Simulation summary

## rhombohedral As1 Co3 Mg2 in R-3m, no. 166
PBEsol results
computed band gap: 0.00 eV

## orthorhombic Ga1 In1 O3 in Cmc21, no. 36, -1.5% uniaxial strain parallel to [100]
r2SCAN+D3(BJ) results
computed band gap: 2.34 eV
measured: unstrained Ga1 In1 O3 (β-Ga2O3 type, C2/m): band gap = 3.3 eV (approximate)

## tetragonal Be1 Mg3 Se4 in I-42m, no. 121, fixed BeMg3S4 cell
evGW0@r2SCAN results
computed band gap: 4.37 eV

## rhombohedral B2 Ge1 O6 Pb1 in R-3, no. 148
DD-r2SCANH results
computed band gap: 6.74 eV

## tetragonal ordered Sc0.5Ga0.25Al0.25N in P4/mmm, no. 123, ε_biax = +2.4% in the (001) plane
HSE06 results
computed band gap: 1.56 eV

## hexagonal B6 Hf1 Ti2 in P6/mmm, no. 191, fixed HfZr2B6 cell
HSE12 results
computed band gap: 0.00 eV

## orthorhombic Cs2 Ge1 P2 in Ibam, no. 72, ε_biax = -1.2% in the (100) plane
HSE06 results
computed band gap: 1.94 eV

## monoclinic I3 P1 Zn3 in Pm, no. 6
LDA results
computed band gap: 1.98 eV

## 1T-NbTe2 in P-3m1, no. 164, ε = -1.5% along [1-100], all other strain components zero
rVV10 results
computed band gap: 0.00 eV
measured: unstrained NbTe2 (C2/m): band gap = 0 eV (a metal, no gap)

## monoclinic ordered Hf0.5Ti0.5Ge0.5Si1.5 in C2, no. 5
HSE06 results
computed band gap: 0.00 eV

## tetragonal Hg1 La1 Si1 Zn2 in I4mm, no. 107
LDA results
computed band gap: 0.00 eV

## MgTlAsCl6 in P312, on the lattice of MgTlSbCl6
rMS-RPBEl results
computed band gap: 3.62 eV